Computed values

HSE06 run on Cu2 Hg1 Se3 Sn1 Te1 (space group Cm), -1% biaxial strain in the (010) plane (remark: doubtful) finished: calculated band gap = 0.35 eV
LDA run on As1 Ca1 Mg2 N1 (space group P4/mmm) (remark: doubtful: the gap is so narrow that the bands may be crossed or inverted) finished: calculated band gap = 0.07 eV
HSE06 run on Cu2 Ga1 La1 Ti1 (space group I4̄m2) finished: calculated band gap = 0.00 eV
TPSS run on ordered Mg₀.₂₅Zn₀.₇₅O (space group R3̄m) finished: calculated band gap = 1.62 eV; vs expt.: Mg0.25Zn0.75O (alloy, wurtzite, P63mc): band gap = 3.8 eV (film, 300 K, optical absorption)
HSE06 run on Mg1 Se4 Si1 Tl2 (space group I4̄2m), on the lattice of MgTl2SiTe4 finished: calculated band gap = 1.52 eV
LDA run on magnesium aluminate (space group Cmcm) finished: calculated band gap = 5.19 eV
LDA run on Ge5 Si1 (space group I4̄m2), +1.6% biaxial strain in the (001) plane (remark: doubtful: the gap is so narrow that the bands may be crossed or inverted) finished: calculated band gap = 0.07 eV
r2SCAN run on Fe1 La2 O6 Zn1 (space group R3̄) finished: calculated band gap = 0.00 eV